Benchmark for SnMo6S8 (R-3)

Volume. Calculations give 17.91 Å³/atom with PBEsol, 18.85 Å³/atom with PET-OMat-S (machine-learned potential), 18.85 Å³/atom with PBE, 18.93 Å³/atom with PET-MAD-S 1.6 (machine-learned potential), 17.64 Å³/atom with LDA, 18.75 Å³/atom with GFN1-xTB (tight binding), 18.89 Å³/atom with r2SCAN, 18.96 Å³/atom with SevenNet-0 (machine-learned potential) and 18.48 Å³/atom with r2SCAN+rVV10. Measurements give 18.54 Å³/atom (diffraction).

Lattice constant c. Calculations give 11.33 Å with PBEsol and 11.45 Å with PBE. Measurements give 11.363 Å (diffraction), 11.38 Å (diffraction), 11.367 Å (powder, diffraction) and 11.364 Å (diffraction).

Bulk modulus. Calculations give 88 GPa with PBEsol and 70 GPa with r2SCAN+rVV10. Measurements give 84 GPa (high-pressure synchrotron powder diffraction).

Superconducting temperature. Calculations give 9.6 K with anisotropic Eliashberg theory in PBEsol. Experiment gives 11.8 K (Chevrel phase), 13.4 K (Chevrel phase), 14 K (Chevrel) and 12 K (Chevrel phase).

Band gap. Calculations give 0.00 eV with r2SCAN+rVV10, 0.00 eV with HSE06, 0.00 eV with r2SCAN, 0.00 eV with GFN1-xTB (tight binding), 0.00 eV with PBE, 0.00 eV with revTPSS, 0.00 eV with MS2, 0.00 eV with PBEsol and 0.00 eV with LDA. In the lab it is 0 eV (Chevrel phase, rhombohedral, a metal, no gap).

Lattice constant a. Calculations give 9.059 Å with PBEsol and 9.262 Å with PBE. In the lab it is 9.181 Å (diffraction) and 9.206 Å (diffraction).